Computed values

## cubic Al3Te4 (Fd-3m), on the lattice of In3Te4
DFT-PBEsol results
remark: without LO-TO splitting
top zone-centre optical mode: 248 1/cm

## Fe3MnSiO7 (P63)
PBE+U results
magnetic moment per atom: 0.00 μB per atom

## orthorhombic Ba2SrTi3O9 (Cmmm)
DFT-PBE results
remark: doubtful
harmonic mean of the directional hole effective masses: 1.193 mₑ

## rhombohedral CaAsTe3 (R-3)
r²SCAN+D3(BJ)-ATM results
theoretical band-gap energy: 1.06 eV

## trigonal CaBe2As2 (P-3m1)
GLLB-SC results
theoretical band-gap energy: 1.44 eV

## orthorhombic Pb2Sn2S2TeSe (Pmm2), +3% biaxial strain in the (001) plane, other dimensions held
DFT-PBE results
energy relative to the unstrained structure: 14.50 meV/atom
mean in-plane normal stress in the tension-positive convention: 2.468 GPa

## rhombohedral Mo6SbS8 (R-3)
PW91 results
remark: doubtful: it includes the strain energy of another functional's geometry
enthalpy of formation: -0.63 eV atom⁻¹

## Cu (Fm-3m), +2% uniaxial strain along [111]
DFT (r2SCAN) results
theoretical band-gap energy: 0.00 eV
measured: unstrained Cu (Fm-3m): band gap 0 eV (a metal, no gap)

## InAlSb2 (R3m), +4.5% shear strain between [1-100] and [0001]
HSE06@PBE results
theoretical minimum direct band gap: 0.660 eV

## InSn (P63/mmc)
WC results
volume per atom: 28.7 Å^3/atom

## paraelectric lithium niobate (R-3c)
SevenNet-0 (machine-learned potential) results
volume per atom: 11.2 Å^3/atom
measured: volume 10.29 Å³/atom (diffraction)

## Sc4YAl2N7 (R3m), at 12 GPa
PET-OMAD-S (machine-learned potential) results
volume per atom: 10.2 Å^3/atom

## monoclinic Y2ScInN4 (P2/m)
PET-OMat-S (machine-learned potential) results
enthalpy of formation: -1.29 eV atom⁻¹

## cubic LiAg2Bi (Fm-3m)
SevenNet-l3i5 (machine-learned potential) results
softest optical mode frequency at q = 0 (negative if unstable): 59.68 1/cm

## orthorhombic Ge5Si (Imm2), -3% uniaxial strain along [100]
PET-MAD-S 1.6 (machine-learned potential) results
volume per atom: 22.0 Å^3/atom

## monoclinic B3Ta3N8 (Pm)
DFT-PBE results
density: 7.189 g cm⁻³
mean nearest-neighbor separation: 1.700 Å
a-axis length: 7.059 Å
cell length b: 3.002 Å
length of lattice vector c: 8.256 Å
conventional-cell β: 114.9 deg

## half-Heusler LuNiBi, -0.5% biaxial strain in the (001) plane
DFT-PBE results
softest optical mode frequency at q = 0 (negative if unstable): 122.8 1/cm

## cubic ThPb3 (Pm-3m)
SevenNet-0 (machine-learned potential) results
remark: without LO-TO splitting
top zone-centre optical mode: 73 1/cm

## tetragonal gold(I) chloride (P4_2/ncm)
hybrid DFT (HSE06) results
theoretical band-gap energy: 2.71 eV

## Rb2AgInCl6 double perovskite (Fm-3m)
DFT-PBEsol results
remark: doubtful
harmonic mean of the directional hole effective masses: 0.592 mₑ

## monoclinic V3Mn3Sn2 (Pm)
revPBE results
remark: doubtful
density of states within about 0.2 eV of the Fermi energy: 0.714 states/eV per atom
spin polarisation in the vicinity of the Fermi level: 9.29 %
largest atomic spin magnetic moment: 1.914 μB

## orthorhombic TiTa2Al9 (Fmmm)
DFT (r2SCAN) results
volume per atom: 15.6 Å^3/atom

## rhombohedral HgZnSe2 (R3m)
Stillinger-Weber (force field) results
volume per atom: 25.3 Å^3/atom

## orthorhombic PbSi3C4 (Pmm2), on the lattice of SnSi3C4
PBE0 results
theoretical minimum direct band gap: 2.655 eV

## tetragonal RbAgO (I4/mmm), on the lattice of KAgO
DFT (r2SCAN) results
mean nearest-neighbor separation: 2.267 Å
mean distance d_avg of the 4 nearest atoms from the Rb site: 2.746 Å

## fluorite-type platinum dialuminide, on the lattice of PtGa2
DFT-PBEsol results
elastic modulus C44: 46.03 GPa
ν (Hill average): 0.358
vL (polycrystal): 4.829 km/s
polycrystalline shear wave velocity: 2.271 km/s
θD from elastic constants: 293.8 K

## hexagonal germanium dioxide
MACE-MPA-0+D3(BJ) (machine-learned potential) results
enthalpy of formation: -1.83 eV atom⁻¹
measured: formation enthalpy -131.7 kcal/mol (quartz type)

## FeB-type TiSi (Pnma)
DFT (r2SCAN) results
density of states within about 0.2 eV of the Fermi energy: 0.277 states/eV per atom

## trigonal MgZnO2 (P3m1), +2.4% biaxial strain in the (0001) plane, other dimensions held
rigid-ion Morse (force field) results
softest optical mode frequency at q = 0 (negative if unstable): 145.1 1/cm

## trigonal W2S3Se (P-3m1), +2.4% biaxial strain in the (0001) plane
SevenNet-0+D3(BJ) (machine-learned potential) results
softest optical mode frequency at q = 0 (negative if unstable): 13.63 1/cm

## cubic strontium chromium rhenium oxide (Fm-3m)
PBE+U results
enthalpy of formation: -2.67 eV atom⁻¹

## monoclinic Ge8SSe7 (Cm), -2.25% uniaxial strain along [010]
HSE06@PBE results
theoretical minimum direct band gap: 1.381 eV